When the (010) monoclinic La$_2$ZnTiO$_6$ surface in P2$_1$/c, no. 14 (film thickness 5.6 Å) is calculated with HSE06, the ionization energy is 6.10 eV.
We ran PET-OMat-S (machine-learned potential) on orthorhombic V$_6$CrOsRu$_4$ in Immm, no. 71 and found that its bulk modulus is 242 GPa.
When a neutral $\mathrm{Y_{i}}$ center in cubic YIn$_3$N$_4$ in Pm$\bar{3}$m, no. 221 (32-atom simulation cell) is calculated with r²SCAN, the density of states within about 0.4 eV of the Fermi level is 0.109 states/eV per atom.
When tetragonal V$_2$Bi in I4/mmm, no. 139 is calculated with PBEsol, the density of states within about 0.4 eV of the Fermi level is 0.803 states/eV per atom.
When a $\mathrm{Cu_{Mg}}$ center (site 2 of 2) in orthorhombic Mg$_2$Cd$_4$SeTe$_5$ in Pmm2, no. 25 (substituted fraction x = 1/4) is calculated with r²SCAN+D4, the calculated widest gap near the Fermi level is 1.287 eV and the calculated gap between filled and empty levels is 0.000 eV.
We ran PET-MAD-S 1.6 (machine-learned potential) on a neutral P-on-N antisite (site 2 of 2) in Al6N2P3As in Cm (36-atom cell, from the pure elements) and found that its defect formation energy is 1.21 eV.
We ran rSCAN on Nb2W2SeTe7 in P3m1 and found that its density of states within about 0.4 eV of the Fermi level is 0.481 states/eV per atom.
We ran PBEsol on a $\mathrm{Sn_{As}}$ center (next to 4 Ga) in tetragonal InGaAsSb in P$\bar{4}$m2, no. 115 (substituted fraction x = 1/8) and found that its calculated gap between filled and empty levels is 0.000 eV.
We ran PBEsol on the (010) orthorhombic CrRh$_2$ surface in Cmcm, no. 63 (film thickness 13.7 Å) and found that its surface energy is 3.15 J/m2.
When a $\mathrm{S_{O}}$ center in rhombohedral Ca$_2$LaBiO$_6$ in R$\bar{3}$, no. 148 (dopant: S, 16.7%) is calculated with HSE06, the calculated widest gap near the Fermi level is 2.650 eV and the calculated gap between filled and empty levels is 2.650 eV.
We ran LDA on a sheet of Ca2HgI4 in R-3m (1 layer) and found that its calculated smallest direct gap is 3.302 eV.
When Ti2MoSi2 in P4/mbm is calculated with LDA, the density of states within about 0.4 eV of the Fermi level is 0.521 states/eV per atom.
We ran r²SCAN on a neutral $\mathrm{V_{Zr}}$ center (site 3 of 3) in monoclinic Zr$_5$TiN$_6$ in C2/m, no. 12 (36-atom simulation cell) and found that its density of states within about 0.4 eV of the Fermi level is 0.310 states/eV per atom.
We ran r²SCAN+SOC on a $\mathrm{Zr_{Sc}}$ center in trigonal YScCu$_2$Ga$_2$ in P$\bar{3}$m1, no. 164 (substituted fraction x = 1/6) (remark: doubtful: it includes the strain energy of another functional's geometry) and found that its substitution energy is 0.26 eV.
We ran PBEsol on D019 MoCo3 in P63/mmc and found that its energy of formation is -0.11 eV/atom. When it is measured, the formation enthalpy is -21.2 kJ/mol, or -0.05493 eV/atom (298 K, solid-electrolyte emf data).
When a neutral $\mathrm{Ga_{i}}$ center in orthorhombic Ca$_3$Ga$_2$Ge$_2$ in Immm, no. 71 (35-atom cell, μ$_i$ = μ$_i$(pure element)) is calculated with PBEsol, the defect formation energy is 1.46 eV.
When the (001) monoclinic AuSn$_4$Sb surface in C2/c, no. 15 (film thickness 8.8 Å) is calculated with WC, the density of states within about 0.2 eV of the Fermi level is 0.505 states/eV per atom.
We ran HISS on fluorite-type PtAl$_2$ and found that its density of states within about 0.4 eV of the Fermi level is 0.329 states/eV per atom.
When MgCu2In in Fm-3m is calculated with PBEsol, the density of states within about 0.2 eV of the Fermi level is 0.216 states/eV per atom, the mean Fermi velocity is 12.47 10⁵ m/s, the shear modulus (Hill average) is 38.47 GPa, the Young's modulus (Hill average) is 101.6 GPa, the elastic constant C11 is 112.8 GPa and the elastic constant C12 is 85.19 GPa.
We ran HSE06 on the (001) surface of Ca2CdO3 in Immm (5.0 Å film) and found that its calculated smallest direct gap is 1.747 eV.
When the (110) tetragonal NbPd surface in P4/mmm, no. 123 (film thickness 9.8 Å) is calculated with r²SCAN+rVV10, the work function is 4.24 eV.
When tetragonal FeSb$_2$O$_6$ in P4$_2$/mnm, no. 136 is calculated with HISS, the net moment is 0.44 μB/atom.
We ran r²SCAN on a $\mathrm{Al_{Ga}}$ center in monoclinic La$_2$Ni$_3$Ga$_2$ in P2$_1$/m, no. 11 (substituted fraction x = 1/8) and found that its density of states within about 0.4 eV of the Fermi level is 0.652 states/eV per atom.
When the (101) surface of Ir2AuSi2 in I4/mmm (10.4 Å film) is calculated with r²SCAN+SOC (remark: doubtful: it includes the strain energy of another functional's geometry), the surface energy is 2.09 J/m2.
When the (11$\bar{2}$0) trigonal RuNi surface in P3m1, no. 156 (film thickness 3.9 Å) is calculated with HSEsol, the net moment is 1.00 μB/atom.
When the (100) orthorhombic GaB$_2$As$_2$Sb surface in Imm2, no. 44 (film thickness 5.3 Å) is calculated with r²SCAN, the density of states within about 0.2 eV of the Fermi level is 0.086 states/eV per atom.
We ran r²SCAN+rVV10 on orthorhombic Zr$_2$BN in Cmcm, no. 63 and found that its volume is 12.8 Å³/atom.
When the (010) monoclinic LaSbP$_2$ surface in Cm, no. 8 (film thickness 15.9 Å) is calculated with LAK (remark: doubtful: it includes the strain energy of another functional's geometry), the surface energy is 0.71 J/m2.
When rhombohedral CsRb$_2$Au$_3$SbAs in R3m, no. 160 is calculated with r²SCAN (remark: doubtful), the mean electron mass is 0.37 m_e.
We ran LDA on monoclinic FeNiSe$_4$ in C2/m, no. 12 and found that its net moment is 0.20 μB/atom.
When rhombohedral Co$_3$PtAl$_4$ in R3, no. 146 is calculated with PBEsol, the volume is 12.5 Å³/atom.
When a neutral $\mathrm{Te_{i}}$ center in rhombohedral La$_8$PtAs$_3$Te$_4$ in R$\bar{3}$m, no. 166 (32-atom cell, μ$_i$ = μ$_i$(pure element)) is calculated with TM (remark: doubtful: it includes the strain energy of another functional's geometry), the defect formation energy is -1.81 eV.